Q: What does GFN1-xTB (tight binding) give for zincblende GaAs in F4̄3m (-3% uniaxial strain along [111])?
A: The volume is 23.7 Å³ per atom.
When unstrained GaAs (F-43m) is measured, the volume is 22.59 Å³/atom (diffraction).